Computed values

hybrid DFT (HSE06) predicts that the ordered Ga0.5Al0.5N (100) surface in #26 (outermost layer AlN, subsurface GaN, from the bulk band edges) has an E_vac − E_VBM of 6.55 eV.
hybrid DFT (HSE06) predicts that a substitutional phosphorus impurity at the germanium site in ordered Ge0.3125Si0.6875 in #8 (on the 2a site, fractional coordinates 0.53, 0, 0.61) has a (+/0) level relative to the valence band maximum of 1.02 eV and a donor ionization energy (+/0) of 0.03 eV.
hybrid DFT (HSE06) gives N on O's site next to interstitial H in wurtzite ZnO in P63mc a metastable (3+/2+) level relative to the valence band maximum of 0.51 eV and a metastable (3+/2+) level's depth below the conduction band minimum of 2.02 eV.
r²SCAN+rVV10 with HSE06 band edges predicts that a substitutional fluorine impurity at the selenium site in AgInTeSe in #9 (remark: further charges may be stable) has a (+/−) level relative to the valence band maximum of 0.86 eV and a (+/−) level's depth below the conduction band minimum of 0.06 eV.
DFT (r2SCAN) predicts that a configurationally random alloy of Nb0.75Ti2.25B4 in #71 has an E_f of -0.98 eV per atom.
DD-RSH-CAM gives an interstitial hydrogen atom in ordered Cs0.4Rb0.6Br in #12 a (+/−) level relative to the valence band maximum of 4.75 eV and a (+/−) level's depth below the conduction band minimum of 2.67 eV.
DFT (r2SCAN) gives the (110) surface of HfZr5N3 in Cmmm (ending in half a plane of N over Hf) a tensile surface stress τ averaged over in-plane directions of 2.4 N/m.
r²SCAN+rVV10 predicts that AgSbBr4 in #15 has an electron affinity of the monolayer of 4.02 eV, a monolayer thickness t (top to bottom atomic plane) of 6.08 Å, a bulk layer spacing d of 7.87 Å and a closest atomic contact between neighboring layers of 3.82 Å.
DFT (r2SCAN) predicts that the CoP2 (010) surface in #14 (outermost layer P, subsurface Co) has an occupied surface-state energy relative to the VBM of 0.29 eV and a tensile surface stress τ averaged over in-plane directions of 0.1 N/m.
hybrid DFT (HSE06) predicts that the (010) surface of Cs2LiVO4 in Cmc21 (ending in Cs over Cs and O, from the bulk band edges) has a conduction band minimum below the vacuum level of -0.70 eV.
Experiment gives BaTiO3 (P4mm) a volume of 12.85 Å³/atom (diffraction). DFT (r2SCAN) predicts that tetragonal BaTiO3 in #99 has a cell volume per atom of 13.0 Å^3/atom.
hybrid DFT (HSE06) predicts that the KPr(SO4)2 (001) surface in #2 (outermost layer O, subsurface SO and O, from the bulk band edges) (remark: 4f levels left out) has a conduction band minimum below the vacuum level of 2.00 eV.
r²SCAN+rVV10 with HSE06 band edges predicts that Br on Se's site in gamma-GaSe in R3m (site 3a at 0 0 0.29) has an unpaired electron count at charge +1 of 0.00, an unpaired electron count at charge 0 of 1 and an unpaired electron count at charge -1 of 0.00.
r²SCAN+rVV10 predicts that the (001) surface of Hg2Ge2As3P in C2 (ending in half a plane of As over Hg) has an averaged surface energy E_surf of 0.66 J m-2 and an average of the principal surface stresses (mean of both faces, tension positive) of 1.7 N/m.
DFT (r2SCAN) gives the (10-1) surface of SrO2 in C2/c (ending in O over Sr, from the bulk band edges) an E_vac − E_VBM of 4.81 eV.
hybrid DFT (HSE06) predicts that MgSb2Te4 in #166 has a calculated bandgap in the monolayer limit of 1.18 eV.